{"compound": "Ag3Sb", "space_group": "Pmmn, #59", "observed": "Ag3Sb (phase not stated): band gap = 0 eV (metallic, no gap)", "method": "GAM", "calculated band gap [eV]": 0.0}
{"compound": "V2MoSi(110) surface", "space_group": "Ama2, #40", "system": "film thickness 9.6 Å", "method": "r2SCAN", "calculated band gap [eV]": 0.0}
{"compound": "YAu8Al2", "space_group": "C2/m, #12", "method": "HSE06", "calculated band gap [eV]": 0.0}
{"compound": "Mg4Nb2O9", "space_group": "P-3c1, #165", "method": "HSE06", "calculated band gap [eV]": 5.4}
{"compound": "ScSb3Se4TeS", "space_group": "Pm, #6", "method": "LC-ωPBE", "calculated band gap [eV]": 4.8}
{"compound": "ScVFe2", "space_group": "P4/mmm", "system": "(110) surface, 6.2 Å film", "method": "PBEsol+SOC", "remark": "doubtful", "calculated band gap [eV]": 0.0}
{"compound": "Al2GeTe(110) surface", "space_group": "I-42d, #122", "system": "film thickness 10.5 Å", "method": "PBEsol+D3", "calculated band gap [eV]": 0.4}
{"compound": "Ba2IrO6", "space_group": "Fm-3m", "method": "v2-sregTM", "calculated band gap [eV]": 0.0}
{"compound": "CaNiCN(100) surface", "space_group": "P4/nmm, #129", "system": "film thickness 5.1 Å", "method": "PBEsol+DMFT", "calculated band gap [eV]": 0.0}
{"compound": "Mg2BiPO6", "space_group": "Cmcm", "method": "HSE06", "calculated band gap [eV]": 5.1}
{"compound": "Pd3AuBi2Sb6", "space_group": "R-3", "system": "(0001) surface, 3.7 Å film", "method": "r2SCAN+SOC", "calculated band gap [eV]": 0.0}
{"compound": "Cr2Mn(10-10) surface", "space_group": "P-3m1, #164", "system": "film thickness 10.2 Å", "method": "PBEsol", "calculated band gap [eV]": 0.0}
{"compound": "Ca6PdBi2", "space_group": "P-62m, #189", "method": "BEEF-vdW", "calculated band gap [eV]": 0.0}
{"compound": "Zr5RuCo4(110) surface", "space_group": "P4/mmm, #123", "system": "film thickness 4.5 Å", "method": "HSE06", "calculated band gap [eV]": 0.0}
{"compound": "ScFeCo2Sb2(010) surface", "space_group": "Pmn2_1, #31", "system": "film thickness 8.2 Å", "method": "PBEsol", "calculated band gap [eV]": 0.0}
{"compound": "Re2SSeTe2", "space_group": "P-1, #2", "system": "free-standing 2D crystal, N = 3 layers", "method": "HISS", "calculated band gap [eV]": 1.5}
{"compound": "CoNiB", "space_group": "Fdd2", "method": "HSEsol", "calculated band gap [eV]": 0.0}
{"compound": "TiPdIn", "system": "(10-10)-oriented film, thickness ≈ 8 Å, Mg substituted for the outermost In", "method": "TM", "calculated band gap [eV]": 0.0}
{"compound": "Y3NiAl3Ge2", "space_group": "P-62m", "method": "r2SCAN", "calculated band gap [eV]": 0.0}
{"compound": "Co2Ag2Cu", "space_group": "R3m, #160", "method": "PBEsol", "calculated band gap [eV]": 0.0}
{"compound": "Mg3PtAu2(110) surface", "space_group": "P4/mmm, #123", "system": "film thickness 6.7 Å", "method": "WC", "calculated band gap [eV]": 0.0}
{"compound": "Nb4C2SiGe", "space_group": "P-6m2", "system": "(11-20) surface, 6.4 Å film", "method": "HISS", "calculated band gap [eV]": 0.0}
{"compound": "zinc germanium nitride(11-20) surface", "space_group": "R3m, #160", "system": "film thickness 9.6 Å", "observed": "bulk ZnGeN2 (orthorhombic, Pna21): band gap = 3.3 eV", "method": "HSE06", "calculated band gap [eV]": 1.4}
{"compound": "BaAu5", "space_group": "P6/mmm, #191", "observed": "band gap = 0 eV (a metal, no gap)", "method": "optPBE-vdW", "calculated band gap [eV]": 0.0}
{"compound": "germania(001) surface", "space_group": "C2/m, #12", "system": "film thickness 10.5 Å", "observed": "bulk GeO2 (rutile, P42/mnm): band gap = 4.68 eV (10 K, optical absorption)", "method": "HISS", "calculated band gap [eV]": 5.7}
{"compound": "MgZnTe2", "system": "(110) film, about 11 Å thick, with Se for the outermost Te", "method": "HSE06", "calculated band gap [eV]": 2.6}
{"compound": "AgAuSnS2Te", "space_group": "Cc, #9", "method": "r2SCAN", "calculated band gap [eV]": 0.9}
{"compound": "BaCaCdPAs(100) surface", "space_group": "Cmc2_1, #36", "system": "film thickness 8.7 Å", "method": "SCAN", "calculated band gap [eV]": 1.0}
{"compound": "Sn2SiTe3S", "space_group": "Cm", "method": "GLLB-SC", "calculated band gap [eV]": 1.5}
{"compound": "Ta5Mo(010) surface", "space_group": "Cmmm, #65", "system": "film thickness 13.8 Å", "method": "LDA", "calculated band gap [eV]": 0.0}
{"compound": "ScRuNiZn(110) surface", "space_group": "F-43m, #216", "system": "film thickness 8.6 Å", "method": "HSE06", "calculated band gap [eV]": 0.0}
{"compound": "In2PAs", "space_group": "Pmn21", "method": "HISS", "calculated band gap [eV]": 1.0}